Calculated properties

Crystal	Symmetry	Case	Functional	Remark	Average volume per atom [Å^3/atom]	measured
rhombohedral In₄AlN₂Sb₃	R3m, no. 160	-	PET-OMat-S (machine-learned potential)	-	26.0	-
cubic MgPdNiIn	F-43m, no. 216	-	BLYP	-	16.9	-
tetragonal Ba₂Sr₂Zn₄Si₃Ge	I4mm, no. 107	-	r²SCAN	-	24.7	-
NbCu3	Pm-3m	-	rVV10	-	14.3	-
MgZnO2	P63mc	at 3 GPa	r²SCAN	-	11.6	-
orthorhombic GaAl₂PAs₂	Imm2, no. 44	-	r²SCAN	-	22.0	-
orthorhombic ZrTiGe₂O₈	Immm, no. 71	at 5 GPa	PBEsol	-	10.3	-
orthorhombic ScGaB₂N₄	Cmmm, no. 65	-	r²SCAN	-	8.4	-
tetragonal CuIn₂AsSe₂	I-4m2, no. 119	-3% biaxial strain in the (001) plane	PBEsol+SOC	-	24.8	-
tetragonal Ta₃VRh₄	I4/mmm, no. 139	-	LDA	-	14.6	-
hexagonal LaRhAs	P6₃/mmc, no. 194	-	SevenNet-l3i5 (machine-learned potential)	-	22.1	LaRhAs (I41md): volume 21.84 Å³/atom (diffraction)
tetragonal Heusler FeRh₂Sn	-	-	PBEsol	not the ground state	14.6	-